Simulation summary

Compound, Space group, System, observed, Method, Remark, Result
magnesium oxide, R-3m, "neutral magnesium vacancy defect (Vac(Mg)), Mg-rich chemical potentials, 32 atoms per supercell, biaxial ε∥ = -2.4% in (111)", -, SevenNet-l3i5 (machine-learned potential), -, defect formation enthalpy ΔHf 7.95 eV
ZnCdO2, -, "(11-20) slab, thickness ≈ 8 Å, indices referred to the ordered cell, Mg substituted for the outermost Cd", -, LDA, -, conduction band minimum below the vacuum level 4.71 eV
Mg2Li3, C2/m, "(001) facet, 8.9-Å-thick slab", -, RPBE, -, N(E) within ~0.2 eV of EF 0.499 states/eV per atom
Hf3Se5S, P31m, "sheet, 2 layers", -, r²SCAN+D3(BJ), -, conduction band minimum below the vacuum level 5.00 eV
CaB6, Pm-3m, "Sr substituting for Ca, 1 in 8", -, PBEsol, doubtful: it includes the strain energy of another functional's geometry, substitution energy -0.35 eV
FeRuPb2O6, Fm-3m, -, -, MACE-MPA-0 (machine-learned potential), not the ground state, V/N 12.7 Å³ per atom
AlGaTe2, P3m1, -, -, PBE+D3(BJ), -, a 4.065 Å; c 33.60 Å; density 4.863 g/cc; average distance from each atom to its closest neighbor 2.581 Å; mean spacing of neighbouring layers 8.399 Å
Pt4GeSi3, Pm, "Cu substituting for Si (site 3 of 3), 1 in 12", -, PBE, -, a 5.715 Å; lattice parameter b 3.599 Å; c 6.095 Å; average distance from the impurity site to the 8 nearest atoms 2.696 Å; relative change in volume per atom -0.629 %
ScTaAl2, Pmn21, "(100) surface, 3.8 Å film", -, PBEsol, -, average distance from each atom to its closest neighbor 2.653 Å; separation of the film's two opposite outermost atomic planes 2.392 Å; minimum nearest-neighbour distance 2.597 Å
C14 Laves phase Li2Ca, P63/mmc, -, "a = 6.293, c = 10.236 Å (powder X-ray diffraction)", PBEsol, -, a 6.129 Å; c 10.01 Å; density 1.100 g/cc; average distance from each atom to its closest neighbor 3.229 Å; minimum nearest-neighbour distance 3.041 Å
berndtite (tin disulfide), P-3m1, "isolated sheet, 5-layer-thick film", "SnS2 (P-3m1): electron affinity = 4.16 eV (single crystal, 300 K, slight surface contamination, possible band bending, XPS and IPES)", LDA, -, conduction band minimum below the vacuum level 5.55 eV
ZrHf2CN2, Imm2, "neutral zirconium vacancy defect (Vac(Zr)), biaxially strained by -1% in the (001) plane (ordered-cell indices), supercell of 30 atoms, chemical potentials of the pure elements", -, PET-MAD-S 1.6 (machine-learned potential), -, defect formation enthalpy ΔHf 3.66 eV
CSi3, Cm, -, -, r²SCAN, -, density 2.649 g/cc; average distance from each atom to its closest neighbor 1.959 Å; a 12.55 Å; lattice parameter b 3.378 Å; c 5.699 Å; conventional unit-cell parameter β 93.01 °
Sb2Se3, Pnma, "sheet, 3 layers", -, PET-OMAD-S+D3(BJ) (machine-learned potential), -, cleaving energy 0.85 J/m^2
zincblende aluminum phosphide, -, "(110) facet, 9.7-Å-thick slab", -, PBE, -, conduction band minimum below the vacuum level 4.73 eV
MnNbP, Pnma, "(010) facet, 3.6-Å-thick slab", -, LDA, -, magnetic moment 0.40 Bohr magnetons per atom
TiZr2HfO8, I-4, -, -, LDA, -, formation energy -3.76 eV/atom
tungsten ditelluride, Pmn21, "neutral tungsten vacancy defect (Vac(W)) (site 1 of 2), 24-site supercell, μ_Te at the Te-rich limit", -, PBE+D3(BJ), -, defect formation enthalpy ΔHf 1.55 eV
rocksalt yttrium nitride, Fm-3m, "(001) facet, 7.3-Å-thick slab", -, HSE06@PBE, -, IP 3.89 eV
MoW2, I4/mmm, "(001) facet, 9.4-Å-thick slab", -, PBEsol, -, calculated band gap Eg 0.00 eV
Mn2SeTe, Cm, "neutral tellurium vacancy defect (Vac(Te)), 32 atoms/cell", "Mn2SeTe (alloy, P63mc): band gap = 2.7 eV (film, UV-visible optical transmission)", PBE, -, calculated width of the largest electronic gap close to EF 0.752 eV; calculated highest occupied to lowest unoccupied eigenvalue gap 0.752 eV
NaLaTe2, R-3m, "(10-10) surface, 5.3 Å film", -, HSE06@PBE, -, calculated minimum direct band gap 1.742 eV
HfTiN2, P2/m, "neutral H interstitial, 24-atom cell", -, PBEsol, -, maximum displacement of a host atom from its unrelaxed position 0.127 Å
ZnCuAgPt, Pmm2, "neutral zinc vacancy defect (Vac(Zn)), 32-site supercell, all Δμ = 0 relative to the elemental phases", -, PBEsol, -, defect formation enthalpy ΔHf 1.38 eV